Simulation summary

Calculations on Nb5In2 (space group C2/m) with r²SCAN+rVV10 yield an equilibrium crystal shape (ECS) elongation of 1.01, a flatness of the equilibrium crystal habit of 1.03, an area fraction of the dominant facet family in the Wulff shape of 28.8 %, a ⟨γ⟩_Wulff of 2.17 J/m^2, a formation energy at a particle size of 5 nm of 0.282 eV/atom and a Wadell sphericity of the Wulff polyhedron of 0.94.
Calculations on TmRu2Si2 (space group I4/mmm) with DFT-r2SCAN yield a modulus of elasticity in shear of 85 GPa and an E-modulus of 219 GPa.
With a search for hops corrected in HSE06 (with a learned potential, which alone relaxed some or all structures), we obtain for monoclinic gallium aluminum nitride Ga3AlN4 (space group No. 6) (ion: Cu, by: interstitial, directions: 1) an Em (Cu_i, lowest-barrier path, HSE06) of 0.73 eV.
With DFT-r2SCAN, we obtain for NaTbSi2O6 (space group P-1) a theoretical density of 3.93 g cm⁻³ and an energy above the convex hull of competing phases of 1 meV/atom.
Calculations on Li2SrGeS4 (space group I-42m) with DFT-HSE06 yield a calculated bandgap of 3.24 eV. In the lab, it shows a band gap of 3.75 eV (powder, optical absorption edge).
Calculations on orthorhombic calcium cadmium oxide Ca3CdO4 (space group No. 65) with DFT-HSE06 yield a minimum direct CB1–CB2 splitting near the CBM (HSE06, up to 5 eV) of 1.66 eV.
With PET-MAD, by classical dynamics, we obtain for cubic tantalum gallium nitride Ta3Ga2N (space group No. 213) (temperature: 1600) an average coefficient of linear thermal expansion between 300 K and 1600 K from MD simulations using a universal machine-learning potential of 9.0 ppm/K.
Calculations on SrPd2Tl2 (space group Pnma) with DFT-r2SCAN yield a bulk modulus B0 of 63 GPa.
Calculations on Bi2O3 (space group P-421c) with the study of doping limits (r²SCAN, against HSE06's band edges) yield an EC − EF at the n-type doping limit of 0.02 eV.
Calculations on monoclinic AlCu2InSe2Te2 (space group No. 5) with r²SCAN+rVV10 yield a modulus of elasticity in shear of 25 GPa and an E-modulus of 65 GPa.
With DFT-r2SCAN, we obtain for tetragonal barium nickel oxide Ba3Ni2O6 (space group No. 139) a theoretical density of 6.32 g cm⁻³, an energy above the convex hull of competing phases of 94 meV/atom, a crystal binding energy relative to isolated atoms of 5.00 eV/atom and a density of states at the Fermi energy of 0.35 per eV per atom.
With DFT-r2SCAN, we obtain for tetragonal tantalum vanadium oxide Ta9VO25 (space group No. 82) a bulk modulus B0 of 186 GPa.